DFT results

Crystal; Space group; Case; Theory; Remark; Result; expt.
FrWCl7; P1; -; r2SCAN; -; theoretical minimum direct energy gap 0.45 eV; -
K2MnO4; Pnma; -; r2SCANh; -; "theoretical minimum direct energy gap 1.16 eV; mass per unit volume 2.88 g/cm³; energy above the convex hull of competing phases -7 meV per atom"; density = 2.8 g/cm³ (296 K)
Cu2Co3O4; I-42m; -; r2SCAN+U; -; theoretical minimum direct energy gap 1.56 eV; -
MgAuO2(NO3); P-1; NSP calculation; r2SCAN+rVV10; -; theoretical minimum direct energy gap 2.01 eV; -
AlSi2C2N; P63mc; -; HSE06; -; theoretical minimum direct energy gap 5.37 eV; -
ZnAuF3; Pmmm; -; r2SCAN; -; theoretical minimum direct energy gap 2.68 eV; -
TaSiN2H; P3m1; -; HSE06; -; theoretical minimum direct energy gap 1.74 eV; -
rocksalt AlN; -; -; PBEsol; -; theoretical minimum direct energy gap 5.62 eV; AlN (F-43m): smallest direct gap = 5.93 eV (film, spectroscopic ellipsometry)
KCoO2; I-42d; -; HSE06; -; "theoretical minimum direct energy gap 2.81 eV; mass per unit volume 3.59 g/cm³; energy above the convex hull of competing phases 16 meV per atom"; KCoO2 (tetragonal, P4/nmm): density = 3.65 g/cm³ (powder, directly measured, not X-ray density)
La12Cu5AlSi3Se9S19; P1; -; HSE06; -; theoretical minimum direct energy gap 2.63 eV; -
Sc2Se3; Fddd; -; r2SCAN; -; theoretical minimum direct energy gap 1.01 eV; band gap = 2.13 eV
Li2AgAs; Cmcm; -; r2SCAN+rVV10; -; theoretical minimum direct energy gap 0.45 eV; -
NdCrS3; Pnma; -; HSE06; 4f levels left out; theoretical minimum direct energy gap 1.01 eV; -
PrH3; P213; -; r2SCAN; 4f levels left out; theoretical minimum direct energy gap 0.45 eV; -
chalcopyrite ZnGeAs2; -; -; HSE06; -; theoretical minimum direct energy gap 1.12 eV; band gap = 1.15 eV (chalcopyrite, 300 K)
high-temperature Na2Ti3Cl8; -; -; r2SCANh; -; "theoretical minimum direct energy gap 2.21 eV; mass per unit volume 2.52 g/cm³; energy above the convex hull of competing phases 6 meV per atom"; -
Cd3MnFe4Ga4S16; P1; -; HSE06; -; theoretical minimum direct energy gap 2.43 eV; -
B-V2O5; C2/c; -; r2SCAN; -; theoretical minimum direct energy gap 1.80 eV; V2O5 (Pmmn): smallest direct gap = 2.3 eV (powder, diffuse reflectance)
VO(PO4); Cmcm; -; r2SCANh; -; "theoretical minimum direct energy gap 1.56 eV; mass per unit volume 3.02 g/cm³; energy above the convex hull of competing phases 88 meV per atom"; -
SbAsS3; Pnma; -; HSE06+D3; -; "theoretical minimum direct energy gap 1.27 eV; mass per unit volume 4.51 g/cm³"; SbAsS3 (getchellite, P21/c): density = 3.98 g/cm³ (synthetic, X-ray density)
Ag4Hg3Sn2Se9; P1; -; HSE06; -; "theoretical minimum direct energy gap 1.00 eV; theoretical band gap with SOC 0.95 eV"; -
MgAl2GeO6; P21/c; -; r2SCAN; -; theoretical minimum direct energy gap 4.31 eV; -
MgBe6C2N2; R-3m; -; HSE06; -; theoretical minimum direct energy gap 4.66 eV; -
LiNbO3-type LiOsO3; R3c; -; HSE06; -; theoretical minimum direct energy gap 2.00 eV; -
BaSnRuO5; R3m; -; HSE06; -; "theoretical minimum direct energy gap 1.36 eV; mass per unit volume 7.14 g/cm³"; -
Be3B2C; Pnma; -; HSE06; -; theoretical minimum direct energy gap 1.29 eV; -
SnIrS4; P21/m; -; r2SCAN+rVV10; -; theoretical minimum direct energy gap 0.83 eV; -
Li2HgSnSe4; Pmn21; -; HSE06; -; theoretical minimum direct energy gap 1.90 eV; band gap = 1.93 eV (single crystal)
NiZrSnO6; P321; -; r2SCAN+U+rVV10; -; theoretical minimum direct energy gap 1.53 eV; -
Ca2Bi2(AsO4)(PO4)2Cl; P1; -; r2SCAN; -; theoretical minimum direct energy gap 4.43 eV; -
AlSbF8; C2/m; -; HSE06; -; "theoretical minimum direct energy gap 6.95 eV; theoretical band gap with SOC 6.94 eV"; -
Ba3Zn3N4; P1; NSP calculation; r2SCAN; -; theoretical minimum direct energy gap 1.17 eV; -